First-principles data

Compound  Symmetry  System  Theory  Result  observed
PbW3  Pm-3n  +0.5% biaxial strain in the (111) plane  r2SCAN meta-GGA  cell parameter a 5.183 Å; crystal density 18.10 g/cm³; average nearest-neighbor distance ⟨d_NN⟩ 2.667 Å; smallest first-neighbour distance of lead 2.893 Å; longest Pb bond length in the first coordination shell 2.901 Å; perpendicular strain ε_⊥ along the (111) normal -0.593 %  -
PbGa4Zn3Sr2  P-4m2  -  r2SCAN meta-GGA  cell parameter a 4.438 Å; unit-cell parameter c 11.10 Å; crystal density 6.513 g/cm³; average nearest-neighbor distance ⟨d_NN⟩ 2.750 Å; smallest first-neighbour distance of strontium 3.371 Å; longest Sr bond length in the first coordination shell 4.003 Å  -
Sn6GeSi5  P3m1  -  r2SCAN meta-GGA  cell parameter a 4.235 Å; unit-cell parameter c 21.14 Å; crystal density 4.680 g/cm³; average nearest-neighbor distance ⟨d_NN⟩ 2.541 Å  -
Mo4ZrSTe9  Cm  -  r2SCAN+rVV10  cell parameter a 23.30 Å; unit cell dimension b 3.558 Å; unit-cell parameter c 9.488 Å; crystal density 7.052 g/cm³; average nearest-neighbor distance ⟨d_NN⟩ 2.683 Å; lattice parameter β (conventional cell) 97.67 degrees  -
Cu2Ni5Mn  I4/mmm  at 8 GPa  DFT (PBEsol)  cell parameter a 3.482 Å; unit-cell parameter c 13.71 Å; crystal density 9.506 g/cm³; average nearest-neighbor distance ⟨d_NN⟩ 2.433 Å; smallest first-neighbour distance of nickel 2.425 Å; longest Ni bond length in the first coordination shell 2.465 Å  -
Ta7Ti  P4/mmm  +2% uniaxial strain along [001]  r2SCAN meta-GGA  cell parameter a 4.640 Å; unit-cell parameter c 6.711 Å; crystal density 15.11 g/cm³; average nearest-neighbor distance ⟨d_NN⟩ 2.859 Å; smallest first-neighbour distance of titanium 2.871 Å; longest Ti bond length in the first coordination shell 2.871 Å  -
Rh3Pu  Pm-3m  +1.2% biaxial strain in the (111) plane  r2SCAN meta-GGA  cell parameter a 3.986 Å; crystal density 14.50 g/cm³; average nearest-neighbor distance ⟨d_NN⟩ 2.796 Å; smallest first-neighbour distance of plutonium 2.796 Å; longest Pu bond length in the first coordination shell 2.841 Å; perpendicular strain ε_⊥ along the (111) normal -1.192 %  unstrained Rh3Pu (Pm-3m): a = 4.009 Å (diffraction)
C14H12F12I2N2  P-1  at 4 GPa  r2SCAN+D3(BJ)  cell parameter a 4.759 Å; unit cell dimension b 8.996 Å; unit-cell parameter c 10.10 Å; crystal density 2.816 g/cm³; average nearest-neighbor distance ⟨d_NN⟩ 1.255 Å; smallest first-neighbour distance of iodine 2.154 Å  C14H12F12I2N2 (P-1): a = 5.241, b = 9.739, c = 10.387 Å (single crystal, 90 K, single-crystal XRD, on the paper's own axes)